DFT results

- Ca₃O₂Se (P-3m1, no. 164): r2SCAN meta-GGA volume per atom 17.5 Å³/atom
- Hg₂Sb₂Te₅ (P-3m1, no. 164): DFT-LDA (remark: doubtful: it includes the strain energy of another functional's geometry) E_form -0.11 eV atom⁻¹
- IrCu (P6₃/mmc, no. 194): SevenNet-l3i5 (machine-learned potential) lowest zone-center optical phonon frequency (negative if imaginary) 45.72 cm-1
- MnNi (Amm2), +3% uniaxial strain along [010]: GGA-PBEsol (remark: doubtful: the average over energy may be far from the value at the Fermi level itself, and can even change the other way) DOS within ~0.4 eV of EF 1.243 states/eV per atom
- Li2CoGeO4 (P2/m), +2% uniaxial strain along [010], other dimensions held: GGA-PBEsol (remark: doubtful) DOS within ~0.2 eV of EF 0.369 states/eV per atom
- Nb₆PtAl (Pm-3, no. 200): MACE-MPA-0 (machine-learned potential) lowest zone-center optical phonon frequency (negative if imaginary) 67.85 cm-1
- LaCd4 (I4/mmm): PET-OMAD-S (machine-learned potential) (remark: without LO-TO splitting) top zone-centre optical mode 170 cm-1
- GeSn₂N₄ (Pm, no. 6), at 4 GPa: GGA-PBE (remark: doubtful) hole effective mass (harmonic mean over directions) 1.937 m_e
- Ge₂Sb₂S₂Te₃ (Cm, no. 8), at 2 GPa: GGA-PBE (remark: doubtful: the gap is so narrow that the bands may be crossed or inverted) theoretical lowest direct bandgap 0.291 eV
- Ba2TiPbO6 (Fm-3m): GGA-PBEsol lowest zone-center optical phonon frequency (negative if imaginary) -27.12 cm-1, average ε∞ 6.095, zero-frequency electronic refractive index (directional average) 2.469, extraordinary minus ordinary refractive index 0.000
- ScIn₂GaO₆ (R3, no. 146): GGA-PBE (remark: without LO-TO splitting) top zone-centre optical mode 596 cm-1
- NbWS₃Te (Pm, no. 6): PBE+D3(BJ) distance from niobium to the closest atom in its first coordination shell 2.418 Å, maximum first-shell bond length around niobium 2.487 Å
- wurtzite BeTe (P63mc), -1.5% biaxial strain in the (0001) plane: GGA-PBEsol volume per atom 21.5 Å³/atom
- MgCd₅Se₃Te₃ (P3m1, no. 156): HSE06@PBE theoretical band-gap energy 1.04 eV
- PdAu (R-3m, no. 166): GGA-PBEsol length of lattice vector a 2.830 Å, unit-cell edge length c 13.77 Å, crystal density 15.82 g/cm^3, mean nearest-neighbour (NN) spacing 2.818 Å, distance from gold to the closest atom in its first coordination shell 2.818 Å, maximum first-shell bond length around gold 2.830 Å
- GeZrO₄ (P-4m2, no. 115): DFT-LDA (remark: doubtful) hole effective mass (harmonic mean over directions) 1.600 m_e
- ordered Sn₀.₅Ge₀.₅Se₀.₇₅Te₀.₂₅ (Pm, no. 6), +0.8% uniaxial strain along [010]: rev-vdW-DF2 volume per atom 27.0 Å³/atom
- PtNiGeSi (P2₁/m, no. 11): GGA-PBE length of lattice vector a 5.481 Å, cell parameter along the b axis 3.552 Å, unit-cell edge length c 5.995 Å, crystal density 10.09 g/cm^3, mean nearest-neighbour (NN) spacing 2.361 Å, angle between the a and c axes of the conventional cell 90.20 degrees
- wurtzite magnesium monoxide, +1.6% uniaxial strain along [11-20]: DFT-LDA average ε∞ 3.051; vs experiment: unstrained MgO (Fm-3m): electronic permittivity 3.01
- hexagonal trilithium antimonide: GW (G0W0 from PBE) theoretical lowest direct bandgap 2.575 eV; vs experiment: Li3Sb (Fm-3m): smallest direct gap 3.1 eV (film, optical)
- Hf2GeSiO8 (I-4): GGA-PBE volume per atom 10.2 Å³/atom
- ordered Hf₀.₇₅Zr₀.₂₅N (Cmmm, no. 65): PET-MAD-S 1.6 (machine-learned potential) lowest zone-center optical phonon frequency (negative if imaginary) 108.0 cm-1
- cadmium dibromide (CdBr₂), two-dimensional (2D) nanosheet: PBE+D3(BJ) E_vac − E_VBM 7.32 eV
- ordered In₁.₅Al₀.₅BN₃ (P31m, no. 157): DFT-LDA CBM effective mass 0.19 m_e
- RuIr (Pm-3m, no. 221): GGA-PBE DOS within ~0.2 eV of EF 1.774 states/eV per atom, average vF 3.480 10⁵ m/s, electron spin polarization in an energy window around EF 4.95 %, highest spin moment of any atom 0.578 μ_B
- ordered Sn₀.₅Ge₀.₅ (R-3m, no. 166), +2.25% uniaxial strain along [11-20]: GGA-PBE length of lattice vector a 4.393 Å, unit-cell edge length c 21.42 Å, crystal density 5.249 g/cm^3, mean nearest-neighbour (NN) spacing 2.597 Å, distance from germanium to the closest atom in its first coordination shell 2.503 Å, maximum first-shell bond length around germanium 2.708 Å
- NbBi (I4₁md, no. 109): DFT-LDA incompressibility 126 GPa
- rutile magnesium difluoride (P4₂/mnm, no. 136), -2.4% biaxial strain in the (001) plane: GW (G0W0 from PBE) theoretical band-gap energy 11.56 eV; vs experiment: unstrained MgF2 (P42/mnm): band gap 12.4 eV (reflectance)
- SrLaNiO₄ (Cmcm, no. 63): PBE+U net spin moment 0.14 Bohr magnetons per atom
- SnCSi₆ (R3m, no. 160): GFN1-xTB (tight binding) single-crystal elastic constant C44 26.89 GPa, Poisson's ratio (Voigt–Reuss–Hill average) 0.357, empirical-model Hv 4.643 GPa, polycrystalline longitudinal elastic wave velocity vl 6.632 km/s, transverse acoustic velocity vT in polycrystalline form 3.128 km/s, Debye temperature from elastic constants 387.6 K
- PtPd₄ (R-3m, no. 166), +1% uniaxial strain along [0001]: GGA-PBEsol volume per atom 14.7 Å³/atom
- CoAuZn2 (P4/mmm): PET-OMat-S (machine-learned potential) incompressibility 132 GPa